La8Ge5Bi [I-4, no. 82]; DFT-PBEsol; atomic volume 28.8 Å3/atom
KMgSbTe3 [P2_1/m, no. 11]; r2SCAN+rVV10; atomic volume 35.6 Å3/atom
PbTa3S6 [P63/mcm]; DFT-r2SCAN; atomic volume 21.8 Å3/atom
SrGa2Br6 [P42/m]; DFT-r2SCAN; atomic volume 41.2 Å3/atom
Li4Ti7O16 [Pnnm, no. 58]; r2SCAN+U; atomic volume 10.7 Å3/atom
Ti8O13 [R-3, no. 148]; r2SCAN+U+rVV10; atomic volume 11.9 Å3/atom
lanthanum metaphosphate [C222_1, no. 20]; DFT-r2SCAN; atomic volume 14.0 Å3/atom; vs experiment: volume 13.90 Å³/atom (diffraction)
NpPt2Zn4 [P42/mnm]; DFT-r2SCAN; atomic volume 17.1 Å3/atom
UPdSb2 [P4/nmm, no. 129]; r2SCAN+rVV10; atomic volume 23.2 Å3/atom
Ti9SnO20 [C2/m, no. 12]; DFT-r2SCAN; atomic volume 10.6 Å3/atom
Sr3Ga2N4 [C2/c, no. 15]; DFT-r2SCAN; atomic volume 15.7 Å3/atom
Y2TeS2 [Immm, no. 71]; r2SCAN+rVV10; atomic volume 29.9 Å3/atom
K2NpO4 [I4/mmm, no. 139]; DFT-r2SCAN; atomic volume 17.4 Å3/atom
Ra16Ga16O39(O2) [P1, no. 1], non-spin-polarized; DFT-r2SCAN; atomic volume 16.8 Å3/atom
LiMn2I6 [C2/m, no. 12]; r2SCAN+rVV10; atomic volume 32.7 Å3/atom
K2Pb2O3 [I213]; r2SCAN+rVV10; atomic volume 20.8 Å3/atom; vs experiment: volume 21.31 Å³/atom (diffraction)
SrHgS2 [C2/m, no. 12]; HSEsol; atomic volume 27.3 Å3/atom
pyrochlore Er2V2O7; DFT-r2SCAN; atomic volume 11.1 Å3/atom
LiRhGa2 [Fm-3m, no. 225]; DFT-r2SCAN; atomic volume 13.6 Å3/atom; vs experiment: volume 13.55 Å³/atom (diffraction)
Sr7Cu8CoO16 [P1, no. 1]; r2SCAN+U; atomic volume 13.0 Å3/atom
Mg4CdS5 [P3m1]; r2SCAN+rVV10; atomic volume 23.0 Å3/atom
Ni5InAl2 [I4/mmm, no. 139]; DFT-r2SCAN; atomic volume 12.2 Å3/atom
YIrSi3 [I4mm, no. 107]; DFT-r2SCAN; atomic volume 17.0 Å3/atom
Ba3Co(CN)3 [P6_3/m, no. 176]; DFT-r2SCAN; atomic volume 20.6 Å3/atom